{"formula": "orthorhombic barium titanate", "sg": "C2221", "case": "neutral Ti-on-Ba antisite defect (site 1 of 2), supercell size: 30 atoms, reference: pure elements", "xc": "MACE-MPA-0 (machine-learned potential)", "E_f [eV]": 2.39}
{"formula": "MnAs", "sg": "Pnma", "xc": "r²SCAN", "remark": "doubtful: it includes the strain energy of another functional's geometry", "E_form [eV per atom]": -0.25, "observed": "MnAs (P63/mmc): formation enthalpy = -56.91 kJ/mol (powder)"}
{"formula": "rhombohedral GeSb2Se4 (11-20) surface", "sg": "R-3m", "case": "film 7.7 angstroms in thickness", "xc": "GGA-PBEsol", "EA [eV]": 4.23}
{"formula": "WC-type NbN", "sg": "P-6m2", "xc": "optB88-vdW", "remark": "doubtful: it includes the strain energy of another functional's geometry", "E_form [eV per atom]": -1.36, "observed": "NbN (ε, hexagonal, P63/mmc): formation enthalpy = -234 kJ/mol"}
{"formula": "2H-silicon carbide (10-10) surface", "sg": "P63mc", "case": "d_slab = 5.4 Å, hydrogen termination", "xc": "rSCAN", "remark": "doubtful: it includes the strain energy of another functional's geometry", "excess energy per unit surface area vs. the bulk and free H2 molecules [J m-2]": -0.043}
{"formula": "monoclinic S3SeZn4", "sg": "Cm", "xc": "HSE06@PBE", "calculated bandgap energy [eV]": 3.00}
{"formula": "orthorhombic Co2NbS2Sb (100) surface", "sg": "Pmn21", "case": "film 5.4 angstroms in thickness", "xc": "GGA-PBEsol", "surface energy [J m-2]": 0.85}
{"formula": "γ-CuTi (001) surface", "case": "film 17.8 angstroms in thickness", "xc": "GGA-PBE", "DOS within ~0.2 eV of EF [states/eV per atom]": 0.977}